According to SevenNet-0 (machine-learned potential), hafnium germanate (HfGeO4) in Cmmm, #65 (remark: without LO-TO splitting) has a highest Γ-point phonon frequency of 767 cm⁻¹.
According to SevenNet-0 (machine-learned potential), CsLuS2O8 in P-3m1 (remark: without LO-TO splitting) has a highest Γ-point phonon frequency of 1205 cm⁻¹.
According to r²SCAN, CGe2Mg3N6 in C2/m, #12 has a ρ_calc of 3.550 g/cm^3, a mean nearest-neighbour distance of 1.678 Å, a length of lattice vector a of 5.642 Å, a cell length b of 10.07 Å, a unit cell dimension c of 5.237 Å and a lattice parameter β (conventional cell) of 98.74 degrees.
According to HSE, K2CdBrCl3 in Cm has a ρ_calc of 2.979 g/cm^3, a mean nearest-neighbour distance of 2.811 Å, a length of lattice vector a of 14.23 Å, a cell length b of 4.123 Å, a unit cell dimension c of 8.286 Å and a lattice parameter β (conventional cell) of 120.2 degrees.
According to GAM, barium phosphide (Ba2P) in I41/amd, #141 has an atomic volume of 49.4 Å³ per atom.
According to r²SCAN+D3(BJ), ordered LiIn0.5Al0.5S2 in I-4, #82 has a hole effective mass (harmonic mean over directions) of 0.931 m_e and an ω_max(Γ) of the simulation cell of 440.1 cm⁻¹.
At the r²SCAN+SOC level, molybdenum tin oxide (MoSnO4) in P213, #198 (+3% (001) biaxial strain, out-of-plane dimension fixed) shows a calculated minimum direct band gap of 3.268 eV.
According to PET-MAD-S 1.6 (machine-learned potential), CaCu2SSe in C2/m, #12 has a transverse elastic wave velocity in the polycrystal of 2.581 km/s and a Debye temperature (elastic) of 325.4 K.
At the PET-OMat-S (machine-learned potential) level, cobalt niobium oxide (CoNbO3) in R-3, #148 (remark: not the ground state) shows an atomic volume of 11.6 Å³ per atom.
According to LDA, gallium(III) chloride (GaCl3) in R-3, #148 (P = 3 GPa) has an atomic volume of 19.6 Å³ per atom. Experiment gives GaCl3 (C2/m) at ambient pressure a volume of 29.31 Å³/atom (diffraction).
According to HISS, AsIn6P3Sb2 in P3m1, #156 has a calculated band-gap energy of 0.23 eV.
At the r²SCAN+rVV10 level, niobium vanadium nitride (NbV5N3) in Cm, #8 shows a calculated band-gap energy of 0.00 eV.
At the r²SCAN+rVV10 level, the Sc-Hf-Ru-Co compound ScHfRuCo in F-43m, #216 shows an atomic volume of 15.7 Å³ per atom.
According to v2-sregTM, the La-Ir-Ni compound La2Ir2Ni in Immm, #71 (+4.5% (001) biaxial strain, out-of-plane dimension fixed) has a N(E) within ~0.2 eV of EF of 0.559 states/eV per atom.
According to r²SCAN, europium ruthenium iridium germanide (EuRuIrGe2) in F222, #22 has a N(E) within ~0.4 eV of EF of 1.171 states/eV per atom, a spin polarisation near the Fermi level of 67.67 %, an ω_max(Γ) of the simulation cell of 272.5 cm⁻¹ and a maximum site-projected spin moment of 6.782 μB.
According to r²SCAN, MgTaPt2 in P4/mmm has a N(E) within ~0.2 eV of EF of 0.345 states/eV per atom, an average electron speed at the Fermi level of 6.884 10⁵ m/s, a G_VRH of 93.50 GPa, a Young's modulus (Voigt–Reuss–Hill average) of 238.5 GPa, a polycrystalline Poisson's ratio ν (Hill average) of 0.275 and a polycrystalline longitudinal sound velocity of 4.395 km/s.
According to GGA-PBEsol, Al2B3NP4 in R3m, #160 has an atomic volume of 13.5 Å³ per atom.
At the AM05 level, the La-Y-Pt-Pd compound LaYPtPd in Amm2, #38 shows a N(E) within ~0.2 eV of EF of 0.661 states/eV per atom and an average electron speed at the Fermi level of 4.736 10⁵ m/s.
At the r²SCAN+rVV10 level, carbon dioxide (CO2) in R-3c, #167 (P = 2 GPa) shows an atomic volume of 12.0 Å³ per atom. As measured, CO2 (Pa-3) at ambient pressure has a volume of 14.82 Å³/atom (150 K, diffraction).
At the M06 level, BaAgP in P-6m2 (-4.5% uniaxial strain along [0001]) shows a calculated minimum direct band gap of 2.135 eV.
At the GGA-PBEsol level, strontium silver platinum silicide (SrAgPtSi2) in I-4m2, #119 shows an atomic volume of 18.7 Å³ per atom.
At the LDA level, La2SbTe in P4/mmm, #123 shows a formation enthalpy of -1.50 eV atom⁻¹.
At the r²SCAN level, ordered In0.75Al0.25P0.75As0.25 in R3m, #160 (remark: without LO-TO splitting) shows a highest Γ-point phonon frequency of 433 cm⁻¹.
According to MACE-MPA-0 (machine-learned potential), titanium carbide (Ti3C) in Immm, #71 has a frequency of the lowest Γ-point optical mode (negative values denote imaginary frequencies) of 136.5 cm⁻¹.